DFT results

rVV10 predicts that P substituting for Bi (PBi) (3-fold site) in smirnite (Bi2TeO5) (1-in-8 replacement) has a computed largest Eg near the Fermi energy of 1.461 eV and a computed energy gap between occupied and unoccupied states of 1.461 eV. In the lab, undoped Bi2TeO5 (Aem2) shows a band gap of 3.21 eV.
r2SCAN predicts that the (100) surface of Pd5Zn2Al (I4/mmm) (8.0 Å film) (remark: doubtful) has a vacuum work function of 4.63 eV.
PET-OMat-S (machine-learned potential) gives a neutral Al vacancy (VAl) (next to 1 As and 3 P) in GaAl3P2As2 (P3m1, trigonal) (32-site supercell, all Δμ = 0 relative to the elemental phases) a formation energy of 4.41 eV.
BEEF-vdW predicts that the Ti8Zn (0 0 1) surface (I4/mmm, tetragonal) (3.9 Å thick) has a vacuum work function of 3.82 eV.